In experiments on unstrained ScBO3 (R-3c), the volume is 9.93 Å³/atom (diffraction). With DFT (PBE), we obtain for calcite-type ScBO₃ in R3̄c, #167 (+3.6% biaxial strain in the (0001) plane) a volume per atom of 10.6 Å3/atom.